First-principles data

In6Ni2CuPd3 (R-3) by r²SCAN -> volume per atom 19 Å^3/atom
vacancy-ordered double perovskite Rb2TiCl6 (Fm-3m) by r2SCAN+D3(BJ) -> volume per atom 27 Å^3/atom; vs lab value: volume = 27.13 Å³/atom (diffraction)